Computed values

tetragonal USeAs in P4/nmm, No. 129 by PBEsol+SOC => net magnetic moment μ 0.58 Bohr magnetons per atom [expt.: saturation moment per atom = 0.43 μB (4.2 K, spontaneous moment from easy-axis magnetisation)]
V3In in P4/mmm by rev-vdW-DF2 => bulk modulus B 143 GPa
ScNi5 in P6/mmm, +6.75% shear strain between [1-100] and [11-20] by LDA => calculated band-gap energy 0.00 eV
monoclinic RhCuAl4 in C2/m, No. 12 by MACE-MPA-0 (machine-learned potential) (remark: without LO-TO splitting) => highest Γ-point phonon frequency 370 cm^-1
InGa2TeSe2 in P3m1, -2% biaxial strain in the (0001) plane by PET-OMAD-S+D3(BJ) (machine-learned potential) => strain-induced change in total energy 6.414 meV per atom, average in-plane normal stress (+ tensile, − compressive) -2.038 GPa
cubic PtAu in Pm-3m, No. 221 by HSE06 => average DOS within approximately ±0.2 eV of the Fermi level 0.491 states/eV per atom, average band velocity magnitude at E_F 6.764 10⁵ m/s
tetragonal Nb3Al (triniobium aluminide) in P4/mmm, No. 123, +3% [110]/[001] shear strain by PBEsol (remark: doubtful) => average band velocity magnitude at E_F 3.527 10⁵ m/s
LaCuIn in P63/mmc by PET-MAD-S 1.6 (machine-learned potential) => modulus of rigidity (Hill average) 23.81 GPa, VRH Young's modulus 63.67 GPa, ν (Hill average) 0.337, polycrystalline longitudinal elastic wave velocity v_l 3.673 km/s, transverse acoustic velocity v_T in polycrystalline form 1.822 km/s, Debye temperature from elastic wave velocities 209.7 K
orthorhombic Ti3HfC3 in Cmcm, No. 63 by HSE06 => heat of formation -0.90 eV per atom
MgCN2 in R-3m, -1% biaxial strain in the (11-20) plane by MACE-MPA-0 (machine-learned potential) => strain-induced change in total energy 1.917 meV per atom, average in-plane normal stress (+ tensile, − compressive) -2.667 GPa
monoclinic InBiS2 in C2/c, No. 15 by mBEEF (remark: doubtful: it includes the strain energy of another functional's geometry) => heat of formation -0.40 eV per atom
trigonal TiRu2MoN4 in P-3m1, No. 164, 9 GPa by LAK => average DOS within approximately ±0.2 eV of the Fermi level 0.810 states/eV per atom
cubic Au3Cu in Pm-3m, No. 221, biaxial ε_∥ = +2%, (110) plane by PET-OMat-S (machine-learned potential) => cell volume per atom 16.8 Å³/atom [expt.: unstrained Au3Cu (Pm-3m): volume = 15.58 Å³/atom (diffraction)]
C6H4BBrO2 in C2/c by DD-r2SCANH => calculated smallest direct gap 6.516 eV
B2NSb, sheet by r2SCAN => unit-cell parameter a 5.072 Å, b 5.298 Å, average nearest-neighbour interatomic distance 1.653 Å, thickness t measured between outermost atomic centres 2.795 Å, shortest center-to-vertex distance in the N coordination polyhedron 1.462 Å, longest N–neighbour distance in the first coordination sphere 1.463 Å
monoclinic MgAgInTe3 in Cm, No. 8 by PET-MAD-S 1.6 (machine-learned potential) => heat of formation -0.60 eV per atom
trigonal VPt3Se4Te4 in P3m1, No. 156, FM state by rVV10 => heat of formation -0.31 eV per atom
triclinic C9H6FeO8 in P-1, No. 2, 1 GPa by rVV10 => softest optical mode frequency at q = 0 (negative if unstable) 39.51 cm^-1
Al3N2As in Cmc21 by PET-OMAD-S (machine-learned potential) => cell volume per atom 13.5 Å³/atom
triclinic AlSeF in P-1, No. 2 by rev-vdW-DF2 => cell volume per atom 19.1 Å³/atom
Heusler InMnAu2, at the lattice parameters of MgMnAu2 by TM => net magnetic moment μ 0.97 Bohr magnetons per atom
monoclinic C10H8BrP3O2 in P21/m, No. 11 by rVV10 => cell volume per atom 13.5 Å³/atom
Ca7Sb3O2 in I4/mmm by r2SCAN => cell volume per atom 24.2 Å³/atom
TiMo7 in Cmmm, -3% biaxial strain in the (100) plane by SevenNet-l3i5 (machine-learned potential) => strain-induced change in total energy 25.19 meV per atom, average in-plane normal stress (+ tensile, − compressive) -8.241 GPa